Computed values

CoMnFe2O6 in Ibca; r²SCAN+U; theoretical band gap: 0.96 eV
NaLiBeF4 in P-3m1; GW (G₀W₀@r²SCAN); theoretical band gap: 12.58 eV
HgZn₂F₆ in Pmn2₁, #31; HSE06; theoretical band gap: 3.17 eV
cubic RbClO₄ in F4̄3m, #216, start: r²SCAN; GW (G₀W₀@r²SCAN); theoretical band gap: 9.26 eV
Li2CuSb in F-43m; HSE06; theoretical band gap: 0.95 eV
RbYO₂ in P6₃/mmc, #194; r²SCAN; theoretical band gap: 4.38 eV
CsLa₂CuSe₆ in C2/m, #12; HSE06; theoretical band gap: 1.43 eV
Th3O4S2 in I4/mmm; HSE06; theoretical band gap: 2.52 eV
Li₄TiS₄ in I4̄, #82; r²SCAN; theoretical band gap: 2.79 eV
ilmenite MgIrO₃; HSE06; theoretical band gap: 0.75 eV
Ag2Ba2CoO2Se2 in I4/mmm; r²SCAN; theoretical band gap: 1.21 eV; vs measured: band gap = 1.49 eV (optical)
KV₄O₁₀ in C2/m, #12; r²SCAN+U; theoretical band gap: 0.00 eV